Simulation summary

According to DFT (PBEsol), orthorhombic LuSc3S3O4 (Amm2) has a volume of 14.2 Å³ per atom.
According to SevenNet-0 (machine-learned potential), tetragonal Hf2Zr2O (hafnium zirconium oxide) (P4/mmm) has a volume of 18.3 Å³ per atom.
According to DFT (r2SCAN), Ti8PbGe3 (Imm2) has a volume of 16.4 Å³ per atom.
At the DFT (r2SCAN) level, tetragonal ordered InP0.5As0.25Sb0.25 (I-4) shows a volume of 28.6 Å³ per atom.
According to WC, hexagonal LiF (lithium fluoride) (P6_3/mmc) has a volume of 9.5 Å³ per atom. Experimentally, LiF (Fm-3m) has a volume of 8.17 Å³/atom (diffraction).
According to PET-OMat-S (machine-learned potential), trigonal AgGaSe2 (silver gallium selenide) (P3m1) has a volume of 22.7 Å³ per atom. As measured, AgGaSe2 (I-42d) has a volume of 24.26 Å³/atom (diffraction).
At the DFT (LDA) level, smithsonite (ZnCO3) (under 4.5 GPa pressure) shows a volume of 8.8 Å³ per atom. When ZnCO3 (R-3c) at ambient pressure is measured, the volume is 9.39 Å³/atom (diffraction).
According to PET-MAD-S 1.6 (machine-learned potential), orthorhombic Ge3Si2C3 (Fmm2) has a volume of 13.3 Å³ per atom.
At the DFT (r2SCAN) level, monoclinic K4HClBr2 (P2/m) (+0.75% isotropic strain within the (001) plane) shows a volume of 32.3 Å³ per atom.
According to DFT (r2SCAN), orthorhombic Li2CdSiSe2Te2 (Fmm2) has a volume of 27.1 Å³ per atom.
According to r²SCAN+rVV10, SnGeSeTe (P21/m) (+1% uniaxial strain along [010]) has a volume of 28.2 Å³ per atom.
At the DFT (r2SCAN) level, monoclinic Rb2NaInCl4 (rubidium sodium indium chloride) (P2/m) shows a volume of 31.7 Å³ per atom.